{"compound": "ordered Ga0.5Al0.5P", "space_group": "Cm", "method": "GFN1-xTB (tight binding)", "volume per atom [Å3/atom]": 21.9}
{"compound": "W3MoS4Se4", "space_group": "P3m1", "system": "-2% biaxial strain in the (0001) plane", "method": "PBE+D3(BJ)", "volume per atom [Å3/atom]": 17.9}
{"compound": "SnSi5Ge6", "space_group": "P3m1", "system": "ε_biax = -1.5% in the (0001) plane", "method": "PBEsol", "volume per atom [Å3/atom]": 21.9}
{"compound": "Al3CuRu4Nb2", "space_group": "Amm2", "system": "ε_biax = +0.8% in the (010) plane", "method": "LDA", "volume per atom [Å3/atom]": 14.0}
{"compound": "FeMn3SmSi", "space_group": "P6/mmm", "method": "PBE", "volume per atom [Å3/atom]": 15.1}
{"compound": "trigonal Te", "space_group": "P3121", "lab value": "volume 33.99 Å³/atom (diffraction)", "method": "r²SCAN+rVV10", "volume per atom [Å3/atom]": 34.3}
{"compound": "Ni8Ta9Ti13", "space_group": "R3m", "method": "PBE", "volume per atom [Å3/atom]": 16.0}
{"compound": "MoW2N3", "space_group": "R3", "system": "ε_biax = +1.6% in the (0001) plane", "method": "PET-MAD-S 1.6 (machine-learned potential)", "volume per atom [Å3/atom]": 12.1}
{"compound": "AlIn3Sc3N7", "space_group": "Cm", "system": "ε_biax = +1% in the (001) plane", "method": "MACE-MPA-0 (machine-learned potential)", "volume per atom [Å3/atom]": 11.9}
{"compound": "ZrSiO4", "space_group": "Pmc21", "lab value": "ZrSiO4 (I41/amd): volume 10.90 Å³/atom (diffraction)", "method": "PBEsol", "volume per atom [Å3/atom]": 17.1}
{"compound": "In2AgAu2", "space_group": "P3m1", "system": "ε_biax = +1.5% in the (0001) plane", "method": "PBE+D3(BJ)", "volume per atom [Å3/atom]": 20.5}
{"compound": "cristobalite-type BPO4", "space_group": "I-4", "lab value": "volume 10.38 Å³/atom (diffraction)", "method": "LDA", "volume per atom [Å3/atom]": 10.2}
{"compound": "Ge4AlInN2", "space_group": "P-6m2", "method": "PET-OMAD-S (machine-learned potential)", "volume per atom [Å3/atom]": 16.8}
{"compound": "MoN (molybdenum mononitride)", "space_group": "P6_3/mmc", "lab value": "MoN (P63mc): volume 10.01 Å³/atom (diffraction)", "method": "PBE+D3(BJ)", "volume per atom [Å3/atom]": 9.9}
{"compound": "Ga2NAs", "space_group": "Pmn2_1", "method": "PBEsol", "volume per atom [Å3/atom]": 16.2}
{"compound": "Ge4S4SeTe3", "space_group": "R3m", "method": "PBEsol", "volume per atom [Å3/atom]": 23.3}
{"compound": "Ba2PCl", "space_group": "R-3m", "system": "uniaxial [11-20] strain of +1.6%", "lab value": "unstrained Ba2PCl (R-3m): volume 35.15 Å³/atom (diffraction)", "method": "r2SCAN", "volume per atom [Å3/atom]": 36.0}
{"compound": "wurtzite indium mononitride", "space_group": "P6_3mc", "lab value": "volume 15.39 Å³/atom (diffraction)", "method": "r2SCAN", "volume per atom [Å3/atom]": 15.6}
{"compound": "Ga3InN4", "space_group": "Cmmm", "method": "LDA", "volume per atom [Å3/atom]": 9.9}
{"compound": "W2HfSi6", "space_group": "C222", "method": "PET-OMAD-S (machine-learned potential)", "volume per atom [Å3/atom]": 14.0}
{"compound": "Al6MoTi", "space_group": "C2/m", "method": "optB88-vdW", "volume per atom [Å3/atom]": 15.5}
{"compound": "AlLa2As3", "space_group": "P-6m2", "system": "at p = 1 GPa", "method": "PBE", "volume per atom [Å3/atom]": 26.3}
{"compound": "Co2RhW", "space_group": "P4/mmm", "method": "PET-OMat-S (machine-learned potential)", "volume per atom [Å3/atom]": 12.6}
{"compound": "Bi (elemental bismuth)", "space_group": "P4/nmm", "system": "at p = 4.5 GPa", "lab value": "Bi (R-3m) at ambient pressure: volume 34.99 Å³/atom (4 K, diffraction)", "method": "PBE", "volume per atom [Å3/atom]": 31.7}
{"compound": "Ga3PAs2", "space_group": "Imm2", "method": "PBEsol", "volume per atom [Å3/atom]": 21.8}
{"compound": "Sn2Ag2Ni3Pd", "space_group": "Pm", "method": "revPBE", "volume per atom [Å3/atom]": 16.1}
{"compound": "ZnMg6O7", "space_group": "R-3m", "system": "ε_biax = +0.5% in the (11-20) plane", "method": "rigid-ion Morse (force field)", "volume per atom [Å3/atom]": 9.5}
{"compound": "ordered Ta0.5Nb0.5C", "space_group": "R-3m", "system": "uniaxial [1-100] strain of -2.25%", "method": "PBEsol", "volume per atom [Å3/atom]": 10.9}
{"compound": "ordered Si0.5Ge0.5", "space_group": "Imm2", "system": "ε_biax = +1% in the (010) plane", "method": "PET-OMAD-S (machine-learned potential)", "volume per atom [Å3/atom]": 21.5}
{"compound": "BiBaO2Br", "space_group": "I4mm", "system": "uniaxial [110] strain of -1%", "method": "PBEsol+D3(BJ)", "volume per atom [Å3/atom]": 21.2}
{"compound": "fluorite hafnium(IV) oxide", "lab value": "volume 11.15 Å³/atom (diffraction)", "method": "SCAN", "volume per atom [Å3/atom]": 10.7}
{"compound": "Hf5Nb3", "space_group": "Pm", "system": "at 15 GPa", "method": "PET-MAD-S 1.6 (machine-learned potential)", "volume per atom [Å3/atom]": 18.4}